When a sheet of ZrSe2 is calculated with PET-OMAD-S (machine-learned potential), the mean in-plane Young's modulus of the sheet is 59.97 N/m. When CrMo3O12 in Pm is calculated with LDA+U, the volume is 11.6 Å³/atom. When TiCrC in R3m is calculated with MACE-MPA-0 (machine-learned potential), the volume is 11.0 Å³/atom. We ran WC on NiSc in Pm-3m (+1.5% biaxial strain in the (001) plane) (remark: doubtful: the k-mesh, or the interpolation on it, may be too coarse) and found that its density of states within about 0.2 eV of the Fermi level is 0.673 states/eV per atom. We ran DFT-PBE on rock-salt chromium nitride in Fm-3m (remark: not the ground state) and found that its density of states within about 0.2 eV of the Fermi level is 1.217 states/eV per atom, its mean Fermi velocity is 2.336 10⁵ m/s, its spin polarisation near the Fermi level is 63.11 % and its largest spin moment on one atom is 1.958 μB. Experimentally, CrN (Fm-3m) has an ordered moment of 2.4 μB (for Cr, in the orthorhombic phase below the Néel point, by neutron diffraction). When SrCu4CTe in R3m is calculated with PET-MAD-S 1.6 (machine-learned potential), the volume is 16.5 Å³/atom. When fluorite-type lanthanum dihydride in Fm-3m (+1.5% uniaxial strain along [001]) is calculated with DFT-r2SCAN, the density of states within about 0.2 eV of the Fermi level is 0.303 states/eV per atom, the mean Fermi velocity is 5.355 10⁵ m/s, the energy relative to the unstrained cell is 0.633 meV/atom and the uniaxial stress, positive in tension is 0.961 GPa. When InBSb2 in P-4m2 (+3% uniaxial strain along [001], other dimensions held) is calculated with DFT-r2SCAN, the mean distance to the nearest neighbour is 2.510 Å, the shortest distance from B to its first shell of neighbours is 2.413 Å and the longest distance from B to its first shell of neighbours is 2.413 Å. We ran PBE+D3(BJ) on AuSn2Zn2 in Ccc2 (+1.5% uniaxial strain along [010], other dimensions held) and found that its calculated band gap is 0.00 eV. When kalsilite AlKO4Si in P31c is calculated with MACE-MPA-0 (machine-learned potential), the energy of formation is -2.95 eV/atom. Experiment gives AlKO4Si (kaliophilite) a formation enthalpy of -2121.3 kJ/mol (298 K). We ran SevenNet-l3i5+D3(BJ) (machine-learned potential) on wurtzite beryllium oxide (+2.4% biaxial strain in the (0001) plane) and found that its energy relative to the unstrained cell is 11.82 meV/atom and its mean in-plane stress, positive in tension is 11.03 GPa. When O4SiSn in P2 is calculated with DFT-PBEsol, the energy of formation is -2.10 eV/atom. When AuHgP2Pb in Cm is calculated with PBEsol+D3 (remark: doubtful: it includes the strain energy of another functional's geometry), the energy of formation is -0.05 eV/atom. When O6RuSnSr2 in I4/m is calculated with DFT-PBEsol, the volume is 12.6 Å³/atom. We ran PET-OMAD-S (machine-learned potential) on Cd6HgSeTe6 in Cm and found that its shear modulus (Hill average) is 13.18 GPa, its Young's modulus (Hill average) is 35.71 GPa, its Poisson's ratio (Hill average) is 0.355, its longitudinal speed of sound in a polycrystal is 3.095 km/s, its transverse speed of sound in a polycrystal is 1.468 km/s and its elastic Debye temperature is 152.8 K. We ran MACE-MPA-0 (machine-learned potential) on defect chalcopyrite CdGa2Te4 in I-4 and found that its shear modulus (Hill average) is 15.11 GPa, its Young's modulus (Hill average) is 38.10 GPa, its elastic constant C11 is 37.83 GPa, its elastic constant C12 is 17.13 GPa, its elastic constant C13 is 22.55 GPa and its elastic constant C33 is 39.69 GPa.